tin iridium telluride (SnIr2Te6) (C2/m, No. 12); r²SCAN+rVV10; interband imaginary permittivity ε″ at 0.5 eV 20; interband imaginary permittivity ε″ at 0.75 eV 19; interband imaginary permittivity ε″ at 1 eV 20; interband imaginary permittivity ε″ at 1.25 eV 17; interband imaginary permittivity ε″ at 1.5 eV 16; interband imaginary permittivity ε″ at 2 eV 17
intermetallic TiPt4Zn2Ga (P4/mmm, No. 123); DFT-r2SCAN; elastic tensor component C11 308 GPa; elastic tensor component C12 130 GPa; elastic tensor component C13 138 GPa; elastic tensor component C33 378 GPa; elastic tensor component C44 74.3 GPa; elastic tensor component C66 5.7 GPa
C16H10S2 (P-1, No. 2); r²SCAN+rVV10; nearest-neighbour C–H distance 1.07 Å; first-neighbor distance r(C–C) 1.21 Å; nearest-neighbour C–S distance 1.78 Å
intermetallic CaPd2Ga3 (P6/mmm, No. 191); DFT-r2SCAN; volume per atom 17.8 Å^3/atom
intermetallic Ni5Pt4Au (P4/mmm, No. 123); DFT-r2SCAN; average net Bader charge per Ni atom 0.41 e; average net Bader charge per Pt atom -0.43 e; average net Bader charge per Au atom -0.34 e
C12H16MoO7P (P-1, No. 2); r²SCAN+rVV10; energy offset between the first and second valence bands 0.06 eV
erbium nickel iodide (Er6NiI10) (P-1, No. 2); r²SCAN+rVV10 (remark: 4f levels left out); slope of E_g versus pressure -99.7 meV/GPa; calculated hydrostatic deformation potential of the gap (dE_g/dlnV) 2.30 eV; calculated hydrostatic deformation potential of the lowest direct gap (dE/d ln V) 1.97 eV; bulk modulus (K) 23.1 GPa
Cu2HgSnTe2Se2 (C2, No. 5); GW (G0W0@HSE06); Z(VBM) 0.71; quasiparticle weight at the conduction band minimum 0.74
intermetallic YbNiSn (Pnma, No. 62); DFT-r2SCAN; elastic tensor component C44 37.6 GPa; elastic tensor component C55 26.8 GPa; elastic tensor component C66 39.0 GPa
ytterbium scandium oxide (Yb3ScO6) (R-3, No. 148); DFT-r2SCAN; nearest-neighbour Sc–O distance 2.09 Å; nearest-neighbour Yb–O distance 2.18 Å
RbAu2SbSe4 (I222, No. 23); r²SCAN+rVV10; abs(C_Q) for Sb 19.8 MHz; highest Sb NQR frequency 5.62 MHz; V_zz(Se) 39.5 ×10²¹ V/m²; electric field gradient asymmetry η at the selenium nucleus 0.93
intermetallic Au8Zn2Sn (C2/m, No. 12); DFT-r2SCAN; bulk resistivity times mean free path along the axis where the product is largest 15.7 ×10⁻¹⁶ Ω m²
Sr2YSe3 (P-3m1); r²SCAN+rVV10; 4d orbital population per Y atom (occupied states) 2.1; 4p orbital population per Se atom (occupied states) 5.1; selenium 4p band centre (filled states only, Fermi level at zero) -4.40 eV
potassium titanium sulfide (KTiS2) (R3m, No. 160); DFT-HSE06; calculated electronic band gap 1.68 eV
scandium(III) telluride (P-1, No. 2); r²SCAN+rVV10; nearest-neighbour Sc–Te distance 2.88 Å
Er2Ge2O7 (P41212); DFT-r2SCAN; in-plane electron effective mass m*_ab 0.49 m₀; electron m* (∥ c) 0.37 m₀
Ba3GeO5 (P4/ncc); DFT-r2SCAN; slope of E_g versus pressure 21.1 meV/GPa; calculated hydrostatic deformation potential of the gap (dE_g/dlnV) -1.28 eV; calculated hydrostatic deformation potential of the lowest direct gap (dE/d ln V) -1.28 eV; bulk modulus (K) 60.9 GPa
Y3Pd8Ag (R3m); DFT-r2SCAN; V_zz(Ag) -1.17 ×10²¹ V/m²; electric field gradient asymmetry η at the silver nucleus 0.00
Cu3Sn (Cmcm); DFT-r2SCAN; wavelength at the reflectance minimum 650 nm; dip reflectance 50 %
dysprosium cobalt silicide (Dy2Co3Si5) (Ibam, No. 72); DFT-r2SCAN; D(E_F) 0.46 per eV per atom
Sc3Mg3CuGe2 (P-62m); DFT-r2SCAN; mean atoms-in-molecules (AIM) basin volume for Sc 13.0 Å^3; mean atoms-in-molecules (AIM) basin volume for Mg 6.7 Å^3; mean atoms-in-molecules (AIM) basin volume for Cu 40.0 Å^3; mean atoms-in-molecules (AIM) basin volume for Ge 35.7 Å^3
titanium manganese phosphide (Ti6MnP2) (P-62m, No. 189); DFT-r2SCAN; bulk resistivity times mean free path along the axis where the product is largest 38.8 ×10⁻¹⁶ Ω m²; degree of spin polarization of the current 43 %
BaHg(SeO3)2 (R-3, No. 148); r²SCAN shifted to the HSE06 gap; index of refraction at 589 nm for light polarized perpendicular to the c-axis 1.99; c-axis refractive index at 589 nm 1.84
RbGe2N3 (Cmc21); DFT-r2SCAN; electron m* (∥ c) 0.22 m₀; m_e*[010] 0.22 m₀; electron effective mass m_e* along the a direction 0.25 m₀
C18H17ClO2S (P-1, No. 2); r²SCAN+rVV10; nearest-neighbour C–H distance 1.08 Å; nearest-neighbour C–O distance 1.35 Å; first-neighbor distance r(C–C) 1.37 Å; nearest-neighbour O–S distance 1.50 Å; nearest-neighbour C–Cl distance 1.74 Å
intermetallic Nb2AuAl (I4/mmm, No. 139); DFT-r2SCAN; formation enthalpy -0.36 eV/atom
calcium cobalt niobium oxide (Ca3CoNb2O9) (P2_1/c, No. 14); r²SCAN+U; b-axis hole effective mass 6.0 m₀; m_h at 7° to the (100) plane normal 8.9 m₀; effective mass of holes at 7° to the c-axis 16 m₀
barium gadolinium cobalt oxide (BaGdCo2O5) (P4/mmm, No. 123); DFT-r2SCAN; mean Gd spin magnetic moment including the spin polarization it induces 6.98 μB; mean Co spin magnetic moment including the spin polarization it induces 2.61 μB
francium lithium beryllium fluoride (FrLiBeF4) (P2_1/c, No. 14); DFT-r2SCAN; ΔE_hull 0.0 meV/atom; density 4.67 g/cm3; ΔE_f with SOC -3.316 eV/atom
K2HgSi4O10 (P-1, No. 2); DFT-r2SCAN; nearest-neighbour Si–O distance 1.57 Å; nearest-neighbour Hg–O distance 2.11 Å; nearest-neighbour K–O distance 2.62 Å
Sc8PTe3Se3 (R-3m, No. 166); DFT-r2SCAN; bulk resistivity times mean free path along the axis where the product is largest 80.7 ×10⁻¹⁶ Ω m²
sanguite (potassium copper trichloride); r²SCAN+rVV10; volume per atom 24.3 Å^3/atom [experiment: volume = 24.06 Å³/atom (diffraction)]